First-principles data

Q: What does DFT (r2SCAN) give for UCo3 (Pm-3m)?
A: The shear modulus G is 89 GPa and the modulus of elasticity is 230 GPa.

Q: What does a Pourbaix diagram (r2SCAN, with tabulated energies of ions and oxides) give for ZnCo2O4 (Fd-3m) (pH: 14, window: potential)?
A: The largest thermodynamic driving force for aqueous decomposition at pH 14 over the 0.6 to 1.5 V potential window is 0.00 eV atom⁻¹, the highest atomic fraction in aqueous or gaseous species (excluding O and H atoms) at pH 14 over the potential range 0.6 to 1.5 V is 0.0 %, the V(O-containing solid products)/V(parent) at maximum ΔG_pbx over 0.6 to 1.5 V, pH 14 is 0.0, the lower potential limit of aqueous stability at pH 14 is 0.6 V and the upper potential limit of stability in water at pH 14 is 2.06 V.

Task: estimate the DFT (PBE) result for CsMn3Te4 (P2).
Answer: formation enthalpy -0.38 eV atom⁻¹

Q: What does r2SCAN+U+rVV10 give for Tl3Ni2MnCl9 (Cmmm)?
A: The maximum atomic magnetic moment μ_max is 4.37 Bohr magnetons, the μ0M is 0.00 T and the magnetic energy difference ΔE = E_other − EFM (lowest-energy other order) is -115 meV per magnetic atom.

Q: What does AFQMC on cohesion (against r2SCAN) give for lead bromide fluoride (P4/nmm)?
A: The AFQMC correction to the cohesive energy is 0.16 eV atom⁻¹.

Task: estimate the DFT (r2SCAN) result for AgFeO3 (Pm-3m).
Answer: maximum atomic magnetic moment μ_max 2.76 Bohr magnetons, μ0M 0.97 T, abs((N_↑ − N_↓)/(N_↑ + N_↓)) at EF 80 % and magnetic energy difference ΔE = E_other − EFM (lowest-energy other order) 136 meV per magnetic atom

Task: estimate the vdW-DF3-opt2 result for Hg2PtI6 (P-1).
Answer: formation enthalpy -0.14 eV atom⁻¹

Task: estimate the DFT (r2SCAN) result for copper(II) niobate (P2_1/c) (remark: the magnetic order is undecided).
Answer: maximum atomic magnetic moment μ_max 0.69 Bohr magnetons, μ0M 0.00 T and magnetic energy difference ΔE = E_other − EFM (lowest-energy other order) 0.0 meV per magnetic atom

Task: estimate the DFT (PBE) result for Li9VAs4 (Cmm2).
Answer: formation enthalpy -0.61 eV atom⁻¹

Task: estimate the hybrid DFT (HSE06) result for Cs2AgSbCl6 (P4/mmm).
Answer: calculated min. direct gap 0.79 eV

Q: What does DFT (r2SCAN) give for Sr3Cu2O5 (Immm)?
A: The calculated Eg is 0.94 eV.

Q: What does DFT (r2SCAN) give for Cs2PoO3 (P-3)?
A: The calculated Eg is 3.69 eV.

Q: What does DFT (PBE) give for CrB-type tungsten monoboride?
A: The calculated Eg is 0.00 eV.
Experimentally, it has a band gap of 0 eV (β, orthorhombic Bf CrB-type, metallic, no gap).

Task: estimate the DFT (r2SCAN) result for K2InBi (I4_1cd).
Answer: magnetic moment per atom 0.00 μB per atom

Task: estimate the r2SCAN+rVV10 result for NaLi2Sb (Fm-3m).
Answer: average volume per atom 19.5 Å3/atom

Q: What does DFT (r2SCAN) give for RbGaH2 (Pnma)?
A: The density ρ is 3.26 g/cm^3, the decomposition energy ΔEd (compound minus competing phases) is 10 meV atom⁻¹ and the cohesive energy is 2.36 eV atom⁻¹.

Q: What does r2SCAN+U give for NaMgScF6 (R3)?
A: The calculated Eg is 7.72 eV.

Q: What does r2SCAN+rVV10 give for LaPtAs (P-6m2)?
A: The density ρ is 10.16 g/cm^3, the decomposition energy ΔEd (compound minus competing phases) is 8 meV atom⁻¹, the cohesive energy is 5.93 eV atom⁻¹ and the total density of states (TDOS) at EF is 0.34 per eV per atom.

Q: What does DFT (r2SCAN) give for MnV4N5 (Cmcm)?
A: The formation enthalpy is -1.16 eV atom⁻¹.

Q: What does DFT (r2SCAN) give for ScRuZn (Cmcm)?
A: The density ρ is 7.26 g/cm^3, the cohesive energy is 4.36 eV atom⁻¹ and the total density of states (TDOS) at EF is 0.73 per eV per atom.

Q: What does DFT (r2SCAN) give for Hg3Ni2Se2F6 (P-3m1)?
A: The formation enthalpy is -1.54 eV atom⁻¹.

Task: estimate the DFT (PBE) result for RbEu2O(BO3) (C2/c).
Answer: magnetic moment per atom 1.75 μB per atom

Task: estimate the r2SCAN+U result for LiVSi2O6 (P2_1/c).
Answer: average volume per atom 10.3 Å3/atom
Experiment gives it a volume of 10.24 Å³/atom (113 K, diffraction).

Q: What does DFT (r2SCAN) give for Pa2Ru2Sn (P4/mbm)?
A: The average volume per atom is 20.6 Å3/atom.